{"compound": "Mg4CdSSe4", "space_group": "I-4m2", "method": "PBEsol", "Hill shear modulus [GPa]": 15.44, "VRH Young's modulus [GPa]": 42.01, "elastic stiffness c11 [GPa]": 76.47, "elastic stiffness c12 [GPa]": 31.11, "elastic stiffness c13 [GPa]": 44.49}
{"compound": "Al2GeS", "space_group": "I-42d", "system": "ε_biax = -1% in the (110) plane", "method": "LDA", "softest optical mode frequency at q = 0 (negative if unstable) [cm-1]": 89.87}
{"compound": "CsCl-type NH4Cl", "space_group": "P-43m", "observed": "NH4Cl (α): refractive index 1.6422 (at 589 nm)", "method": "HSE06+BSE", "ground-state direct-exciton binding energy [eV]": 0.765, "lowest bright exciton energy [eV]": 5.780, "index of refraction at 589 nm (excitons included)": 1.772}
{"compound": "PbCs2ClI4Br", "space_group": "I4mm", "method": "PET-OMat-S (machine-learned potential)", "remark": "doubtful: it relaxed to a cell whose proportions differ from the given one's by over 8%", "highest Γ-point phonon frequency of the simulation cell [cm-1]": 189.9, "excess enthalpy over a mechanical mixture of I4mm Cs2PbClBr5 and I4mm Cs2PbClI5 [meV/atom]": 0.508}
{"compound": "zircon-type VScO4", "observed": "optical gap 3.49 eV (77 K, lowest band of the luminescence excitation spectrum)", "method": "WC", "calculated band gap [eV]": 2.55}
{"compound": "ZrKPO5", "space_group": "C2/c", "method": "SevenNet-l3i5 (machine-learned potential)", "atomic volume [Å^3/atom]": 14.3}
{"compound": "ZrTa5", "space_group": "Cmmm", "method": "SCAN", "calculated band gap [eV]": 0.00}
{"compound": "Ni2Cu2Ti", "space_group": "I4/mmm", "system": "at the lattice parameters of TiCu2Al2", "method": "r2SCAN+rVV10", "net magnetization [μB per atom]": 0.46}
{"compound": "SbAsN6", "space_group": "R3", "system": "uniaxial strain ε = +1.5% along [11-20]", "method": "PBEsol", "remark": "doubtful", "εs": 16.0}
{"compound": "TlInSe2", "space_group": "R3m", "observed": "TlInSe2 (tetragonal, I4/mcm): density 7.18 g/cm³ (single crystal, 293 K)", "method": "PBEsol", "mass density [g/cm3]": 7.665, "mean nearest-neighbor separation [Å]": 2.902, "lattice constant a [Å]": 3.939, "c-axis lattice parameter [Å]": 23.08, "average Tl-site bond length (6 nearest neighbors) [Å]": 3.139}
{"compound": "KCO3", "space_group": "R-3c", "method": "HSE06", "remark": "doubtful: the average over energy may be far from the value at the Fermi level itself, and can even change the other way", "density of states within about 0.2 eV of the Fermi energy [states/eV per atom]": 1.013}
{"compound": "In3NaP2Te2", "space_group": "P-4m2", "method": "PBEsol+D3(BJ)", "formation enthalpy [eV/atom]": -0.28}
{"compound": "Pb3CdSSeTe2", "space_group": "Cm", "method": "vdW-DF2", "formation enthalpy [eV/atom]": -0.52}
{"compound": "RhW", "space_group": "P4/mmm", "method": "PBEsol", "atomic volume [Å^3/atom]": 14.5}
{"compound": "hcp Ag", "space_group": "P63/mmc", "system": "+2.25% shear strain between [0001] and [11-20]", "method": "r²SCAN", "mean nearest-neighbor separation [Å]": 2.886, "minimum first-shell distance around Ag [Å]": 2.886, "first-shell Ag bond distance (max.) [Å]": 2.948}
{"compound": "Ir2Co2Sb4TeSe3", "space_group": "P1", "method": "HSE06", "Co–neighbour distance averaged over the 6 closest atoms [Å]": 2.516}
{"compound": "PdSrF6", "space_group": "Fm-3m", "system": "ε_biax = +2% in the (001) plane", "method": "r²SCAN", "mass density [g/cm3]": 3.097, "mean nearest-neighbor separation [Å]": 1.974, "minimum first-shell distance around F [Å]": 1.909, "first-shell F bond distance (max.) [Å]": 1.921, "strain along the (001) plane normal [%]": -0.308}
{"compound": "ordered Ba0.5Sr0.5Te", "space_group": "P4/mmm", "method": "WC", "formation enthalpy [eV/atom]": -1.74}
{"compound": "Ga2BAlN3Sb", "space_group": "Pm", "method": "HSE06", "formation enthalpy [eV/atom]": -0.30}
{"compound": "Co4Ca4BCSi2", "space_group": "C2/m", "method": "LDA", "density of states within about 0.4 eV of the Fermi energy [states/eV per atom]": 0.493}
{"compound": "Sc2GaAlN4", "space_group": "P3m1", "method": "r²SCAN", "calculated band gap [eV]": 3.14}
{"compound": "K2GeSnBi2", "space_group": "P3m1", "method": "r²SCAN", "Hill shear modulus [GPa]": 14.21, "VRH Young's modulus [GPa]": 35.41, "elastic stiffness c11 [GPa]": 47.97, "elastic stiffness c12 [GPa]": 16.37, "elastic stiffness c13 [GPa]": 12.76, "elastic stiffness c33 [GPa]": 33.64}
{"compound": "chalcostibite CuSbS2", "observed": "thermal conductivity 1.5 W/(m K) (300 K)", "method": "PET-MAD-S 1.6 (machine-learned potential)", "mean κ_lat (T = 300 K) [W/m-K]": 2.714, "average lattice thermal conductivity of the isotopically pure crystal at 300 K [W/m-K]": 2.721}
{"compound": "FeNaS2", "space_group": "C2/m", "method": "r²SCAN", "remark": "not the ground state; doubtful", "formation enthalpy [eV/atom]": -0.65}
{"compound": "MoWNbTa", "space_group": "F-43m", "method": "HSE06", "remark": "doubtful: it includes the strain energy of another functional's geometry", "formation enthalpy [eV/atom]": -0.12}
{"compound": "ordered Rb0.75K0.25I", "space_group": "Cmmm", "method": "SCAN", "remark": "doubtful: it includes the strain energy of another functional's geometry", "formation enthalpy [eV/atom]": -1.82}
{"compound": "PtIr3", "space_group": "P4/mmm", "method": "SevenNet-0 (machine-learned potential)", "formation enthalpy [eV/atom]": 0.04}
{"compound": "AlBNP", "space_group": "Pmm2", "system": "uniaxial strain ε = +2.4% along [001]", "method": "HSE06", "density of states within about 0.2 eV of the Fermi energy [states/eV per atom]": 0.153, "mean magnitude of the group velocity on the Fermi surface [10⁵ m/s]": 8.925}
{"compound": "InGaNBi", "space_group": "Pmn21", "system": "on the lattice of InGaNSb", "method": "PBEsol", "softest optical mode frequency at q = 0 (negative if unstable) [cm-1]": 27.94}
{"compound": "Al3Ga5N7As", "space_group": "P3m1", "method": "r²SCAN", "mass density [g/cm3]": 5.137, "mean nearest-neighbor separation [Å]": 1.953, "lattice constant a [Å]": 3.220, "c-axis lattice parameter [Å]": 21.68, "average As-site bond length (4 nearest neighbors) [Å]": 2.377}
{"compound": "MoNb4Ta", "space_group": "Cmmm", "system": "uniaxial strain ε = -2% along [100]", "method": "r2SCAN+SOC", "density of states within about 0.2 eV of the Fermi energy [states/eV per atom]": 1.156}
{"compound": "L21 GaNi2V", "method": "r2SCAN+rVV10", "density of states within about 0.2 eV of the Fermi energy [states/eV per atom]": 0.771, "mean magnitude of the group velocity on the Fermi surface [10⁵ m/s]": 2.645}